trigonal MoWS3Se (space group No. 156), -4.5% biaxial strain parallel to (0001) by GW (G0W0 from PBEsol) -> computed bandgap energy 1.33 eV
hexagonal FeTa3S6 (space group No. 182), uniaxial strain ε = -1.5% along [0001] by PBE -> computed bandgap energy 0.00 eV; vs experimental value: unstrained FeTa3S6 (P6322): band gap = 0 eV (metallic, no gap)
wurtzite AlN (space group P63mc) by PBEsol0 -> computed bandgap energy 6.19 eV; vs experimental value: band gap = 6.0 eV (hexagonal)
monoclinic GeSiO4 (space group No. 14) by PBEsol -> computed bandgap energy 3.00 eV
orthorhombic Li3PSeS3 (space group No. 38) by PBE -> computed bandgap energy 2.40 eV
monoclinic Ag2Si2O5 (space group No. 3) by PBE -> computed bandgap energy 1.12 eV
tetragonal PbCdS2 (space group No. 123), under 4 GPa by PBE -> computed bandgap energy 0.00 eV
rhombohedral NbNaO3 (space group No. 160), (11-20) plane strained biaxially by +3.6%, remaining dimensions unchanged by HSE06@PBE -> computed bandgap energy 4.56 eV; vs experimental value: unstrained NbNaO3 (Pbcm): band gap = 3.78 eV (295 K, spectroscopic ellipsometry)
ZrPbBr6, two-dimensional crystal, biaxial strain ε∥ = +3% by LDA -> computed bandgap energy 2.68 eV
tetragonal Pb2CaSrO6 (space group No. 123) by HSE06 -> computed bandgap energy 0.00 eV
cubic TiO2 (space group No. 227) by revPBE -> computed bandgap energy 3.20 eV; vs experimental value: TiO2 (TiO2(B)): band gap = 3.0 eV (n-type)
ceria (CeO2) (space group Fm-3m), -2% biaxial strain in the (111) plane by PBEsol -> computed bandgap energy 2.00 eV; vs experimental value: unstrained CeO2 (fluorite, Fm-3m): band gap = 3.23 eV (diffuse reflectance)
SnPBr (space group P3m1) by HSE06@PBE -> computed bandgap energy 1.22 eV
Li2PbGeS4 (space group P-421m) by HSE06 -> computed bandgap energy 0.00 eV; vs experimental value: Li2PbGeS4 (I-42m): band gap = 2.41 eV
trigonal InSc2N3 (space group No. 164) by GW (G0W0 from LDA) -> computed bandgap energy 2.16 eV
monoclinic PbGeF8 (space group No. 12) by PBE0 -> computed bandgap energy 4.60 eV
YScGa2O6 (space group P21/c), -3% biaxial strain in the (001) plane by HSE06 -> computed bandgap energy 4.21 eV
cubic BP, uniaxial strain ε = +1.5% along [111] by GFN1-xTB (tight binding) -> computed bandgap energy 2.05 eV; vs experimental value: unstrained BP (adamantine, F-43m): band gap = 2.0 eV (300 K)
monoclinic AsPN2Cl4 (space group No. 8) by HSE06@PBE -> computed bandgap energy 4.32 eV
Sr2HgB2O6 (space group R-3m) by HSE06@PBE -> computed bandgap energy 3.13 eV
InS, two-dimensional crystal, uniaxial strain εyy = -0.75%, y in-plane and ⊥ shortest lattice vector by TPSS -> computed bandgap energy 2.22 eV
α-Na2CO3, +4.5% biaxial strain parallel to (0001) by HSE06@PBE -> computed bandgap energy 4.90 eV
In6PAs3Sb2 (space group P3m1), +2.4% biaxial strain in the (0001) plane, other dimensions held by r2SCAN -> computed bandgap energy 0.00 eV
monoclinic GeCO4 (space group No. 5), in the SiCO4 lattice by mBJ -> computed bandgap energy 5.05 eV